Calculations on Zn3Mn (C222) with PBE yield a mass density of 6.97 g/cm3, an E_hull (compound itself excluded from the hull) of 177 meV/atom, a cohesive energy of 1.65 eV atom⁻¹ and a density of states at the Fermi level of 0.53 per eV per atom.
Calculations on Eu2SeF2 (P-3m1) with r2SCAN+rVV10 yield a ΔHf of -3.39 eV atom⁻¹.
With HSE06, we obtain for HfI3 (P-62m) a ΔHf of -1.03 eV atom⁻¹.
Calculations on Mg4CoO5 (I4/m) with r2SCAN+U yield a site magnetic moment (max.) of 2.59 μB, a μ_0M_s of 0.00 T and an E(lowest non-FM order) − E(FM) of -33 meV per magnetic atom.
With r2SCAN, we obtain for ZrMnFe4 (F-43m) a net magnetization of 2.01 μ_B/atom.
With r2SCAN, we obtain for MnBaO2 (I-42d) a mass density of 5.65 g/cm3, an E_hull (compound itself excluded from the hull) of 118 meV/atom and a cohesive energy of 5.05 eV atom⁻¹.
Calculations on ThSn2 (Cmcm) with r2SCAN yield a modulus of elasticity in shear of 43 GPa and a Young's modulus E of 108 GPa.
With r2SCAN, we obtain for CoHg2Se3 (P-4m2) a cell volume per atom of 26.5 A^3/atom.
Calculations on RhMg2B2 (Cmmm) with r2SCAN yield a net magnetization of 0.00 μ_B/atom.
Calculations on PdK2Br4 (P4/mmm) with r2SCAN+rVV10 yield a mass density of 3.67 g/cm3, an E_hull (compound itself excluded from the hull) of -18 meV/atom and a cohesive energy of 3.07 eV atom⁻¹. As measured, it has a density of 3.559 g/cm³.
With r2SCAN, we obtain for Au2CaNaSi2 (P-6m2) (treated as non-magnetic) a bulk elastic modulus of 76 GPa.
With PBE, we obtain for Y2Hf3Os3Ir2 (P4mm) a mass density of 15.00 g/cm3, a cohesive energy of 7.40 eV atom⁻¹ and a density of states at the Fermi level of 0.38 per eV per atom.
Calculations on Ni2LaGe2 (I4/mmm) with PBEsol yield a ΔHf of -0.73 eV atom⁻¹.
Calculations on CaN (R-3m) with r2SCAN yield a mass density of 2.88 g/cm3, an E_hull (compound itself excluded from the hull) of 413 meV/atom, a cohesive energy of 3.88 eV atom⁻¹ and a density of states at the Fermi level of 0.40 per eV per atom.
With r2SCAN+D4, at 300 K with vibrations, we obtain for Ag3SO4 (Fm-3m) a r2SCAN volume at 300 K including vibrational effects of 13.84 A^3/atom.
Calculations on CrCsI3 (C2/c) with r2SCAN yield a site magnetic moment (max.) of 3.69 μB, a μ_0M_s of 0.00 T and an E(lowest non-FM order) − E(FM) of -8 meV per magnetic atom. In the lab, CrCsI3 (β, Pbcn) shows an ordered moment of 3.16 μB (for Cr, 1.2 K, neutron diffraction).
With r2SCAN, we obtain for Sm4N2S3 (C2/m) a ΔHf of -2.17 eV atom⁻¹.
With PBE, we obtain for Ga3Ni4Nb (P4/mmm) a mass density of 8.55 g/cm3, a cohesive energy of 4.56 eV atom⁻¹ and a density of states at the Fermi level of 0.55 per eV per atom.
With r2SCAN+U+rVV10, we obtain for HfCrF6 (I4/mmm) a mass density of 4.17 g/cm3 and an E_hull (compound itself excluded from the hull) of 73 meV/atom.
With r2SCAN, we obtain for Pd6In2Si (P-62m) a net magnetization of 0.00 μ_B/atom.
Calculations on TaCoP (Pnma) with r2SCAN yield a modulus of elasticity in shear of 134.4 GPa and a Young's modulus E of 345 GPa.
Calculations on RbSiF5 (I-4) with HSE06 yield a net magnetization of 0.00 μ_B/atom.
Calculations on 1111-type FeSrAsF with r2SCAN yield a bulk elastic modulus of 66 GPa.
With r2SCAN+U, we obtain for NbCrO4 (Imma) a bulk elastic modulus of 180 GPa. Measurements on NbCrO4 (alloy, P42/mnm) find a bulk modulus of 180 GPa.